First-principles data

Formula	Symmetry	Case	Functional	Remark	Result	measured
LaMg3Si2	No. 191	-	PBEsol	-	mean atomic volume 21.4 A^3/atom	-
ordered In0.4Ga0.6N	No. 5	[010] axis strained by -3%, remaining dimensions unchanged	LDA	-	directionally averaged hole effective mass (harmonic mean) 0.221 m_0	-
CaMgZn4As4	No. 10	-	PBEsol	-	minimum first-shell distance around As 2.478 Å; longest center-to-vertex distance in the As coordination polyhedron 2.953 Å	-
HfO2	No. 137	-	revPBE	-	E_f -3.23 eV atom⁻¹	HfO2 (monoclinic, P21/c): formation enthalpy = -1117.6 kJ/mol (298 K, combustion calorimetry)
HgGeO3	R32	-2% biaxial strain in the (0001) plane	PBEsol	-	mean atomic volume 11.5 A^3/atom	-
HfZrGe2O8	Pmm2	at 7.5 GPa	PBEsol	-	cell parameter a 3.358 Å; unit cell dimension b 3.427 Å; lattice parameter c 10.45 Å; density 7.497 g/cm3; average nearest-neighbor distance 1.935 Å; mean Ge-site bond distance (CN = 4) 1.897 Å	-
SnSb	No. 123	-	RPBE	-	mean atomic volume 30.3 A^3/atom	SnSb (Fm-3m): volume = 28.79 Å³/atom (diffraction)
VMoC	No. 156	ε_biax = -1% in the (11-20) plane	PBE	-	ε⊥ (normal to the (11-20) plane) 0.539 %	-
Sr2ZrPbO6	P4/mmm	-	MACE-MPA-0+D3(BJ) (machine-learned potential)	-	shear modulus (VRH average) 72.14 GPa; E_Hill 184.1 GPa; elastic modulus C11 229.0 GPa; elastic modulus C12 112.5 GPa; elastic modulus C13 68.48 GPa; elastic modulus C33 275.1 GPa	-
ordered SnS0.5Se0.5	-	2D form, constrained to the Ge2SSe lattice	PBE0@PBE	-	theoretical electronic band gap 2.17 eV	-
Sc5TiN6	No. 164	-	PBE	-	E_f -1.89 eV atom⁻¹	-
YAl4BN6	No. 156	-	LDA	doubtful	directionally averaged hole effective mass (harmonic mean) 1.043 m_0	-